NaSm(SeO3)(SeO4) (P21/c): theory against experiment

Volume. Calculations give 13.8 Å³/atom with r2SCAN meta-GGA. In the lab it is 13.85 Å³/atom (diffraction).